Simulation summary

We ran SCAN on Se1 Te1 (space group No. 123) and found that its theoretical bandgap is 0.00 eV. As measured, Se0.5Te0.5 (alloy, P3121) has an optical gap of 0.75 eV (approximate, nominal composition, optical absorption).
When the (001) surface of RuPdSi2 (space group P21) (14.2 Å film) is calculated with optB86b-vdW, the theoretical bandgap is 0.00 eV.
When the (100) surface of PdNiGe (space group P4/nmm) (3.6 Å film) is calculated with r2SCAN, the theoretical bandgap is 0.00 eV.
When As1 B3 P2 (space group No. 119) is calculated with GW (G₀W₀@PBE), the theoretical bandgap is 1.74 eV.
When Ag1 K2 Na5 Se4 (space group No. 8) is calculated with PBE, the theoretical bandgap is 1.00 eV.
When Si3 Sn1(100) surface (space group No. 10) (11.4 Å layer with hydrogen surface passivation) is calculated with LDA, the theoretical bandgap is 0.47 eV.
We ran PBEsol on the (100) surface of rutile (TiO2) (9.2 Å thick film) and found that its theoretical bandgap is 2.40 eV. Experiment gives bulk TiO2 (rutile, P42/mnm) a band gap of 3.03 eV.
We ran PBE0@PBE on a (001) film of AgCl (about 11 Å thick, with K for the outermost Ag) and found that its theoretical bandgap is 3.76 eV.
When δ′-Ti2N(001) surface (11.0 Å thick film) is calculated with PBEsol, the theoretical bandgap is 0.00 eV.
We ran r²SCAN+D3(BJ) on a sheet of In2 S1 Se1 (space group No. 156) (4L) and found that its theoretical bandgap is 1.15 eV.
We ran LDA on LaYO3 (space group P21/m) and found that its theoretical bandgap is 3.84 eV.
We ran HSE06@PBE on Al1 In1 Se3 (space group No. 161) and found that its theoretical bandgap is 1.01 eV.
We ran HSE06@PBE on wurtzite ZnO (space group P63mc) and found that its theoretical bandgap is 2.45 eV. When it is measured, the band gap is 3.2 eV (wurtzite).
We ran HSE06 on a sheet of Pt1 Se2 Te2 Ti1 and found that its theoretical bandgap is 0.72 eV.
When K (space group Fm-3m) is calculated with PBEsol, the theoretical bandgap is 0.00 eV. In the lab, K (bcc, Im-3m) shows a band gap of 0 eV (a metal, no gap).
We ran HSE06@PBE on Br2 Cs1 K1(11-20) surface (space group No. 164) (9.4 Å thick film) and found that its theoretical bandgap is 5.15 eV.
When a sheet of Se1 Te3 W2 (space group No. 12) (2L) is calculated with rev-vdW-DF2, the theoretical bandgap is 0.96 eV.
We ran PBEsol on C5 Ta3 W2 (space group No. 71) and found that its theoretical bandgap is 0.00 eV.
We ran HSE06 on a (0001) film of MgTiO3 (about 9 Å thick, with Sn for the outermost Ti) and found that its theoretical bandgap is 3.59 eV.
We ran WC on B2 RhIn(110) surface (9.0 Å thick film) and found that its theoretical bandgap is 0.00 eV.
When Cd1 Cl8 Mg2 Zn1 (space group No. 2) is calculated with PBE+D3(BJ), the theoretical bandgap is 4.14 eV.
We ran HSE06@PBE on Ga2PAs (space group Pmn21) and found that its theoretical bandgap is 1.96 eV. When GaP0.5As0.5 (alloy, F-43m) is measured, the band gap is 2.05 eV.
When Mg1 Pb1 S2(010) surface (space group No. 59) (17.1 Å thick film) is calculated with PBEsol, the theoretical bandgap is 1.35 eV.
When Nb1 P1(110) surface (space group No. 109) (8.2 Å thick film) is calculated with LDA, the theoretical bandgap is 0.00 eV. When bulk Nb1 P1 (I41md) is measured, the band gap is 0 eV (a metal, no gap).
When a sheet of alpha-SnSe (1L) is calculated with HSE06@PBE (remark: doubtful: the step to a band edge, which was taken from another method's bands, may not hold here), the theoretical bandgap is 1.35 eV. When SnSe (alpha phase, Pnma) is measured, the band gap is 1.4 eV (few layers, film, 6 layers, 4.2 K, scanning tunneling spectroscopy).
We ran PBE+D3 on Mg7 S8 Zn1 (space group No. 156) and found that its theoretical bandgap is 3.04 eV.
We ran r2SCAN on As3 Cd2 P1 (space group No. 5) and found that its theoretical bandgap is 0.74 eV.
When Pb1 S1 Sn1 Te1(11-20) surface (space group No. 160) (6.6 Å thick film) is calculated with HSE06@PBE, the theoretical bandgap is 0.79 eV.
We ran PBE on Br1 Mn1 P1 (space group No. 29) (remark: not the ground state) and found that its theoretical bandgap is 0.00 eV.
We ran PBEsol+D3(BJ) on a sheet of I2 Li4 O1 (space group No. 139) (3L) and found that its theoretical bandgap is 4.24 eV.
We ran HSE06@PBE on the (0001) surface of alpha-Ga2O3 (space group R-3c) (6.7 Å film) and found that its theoretical bandgap is 4.85 eV. Experimentally, bulk Ga2O3 (α, corundum, R-3c) has a band gap of 5.1 eV.
We ran GLLB-SC on a sheet of HfSSe (space group P-3m1) (1 layer) and found that its theoretical bandgap is 1.57 eV.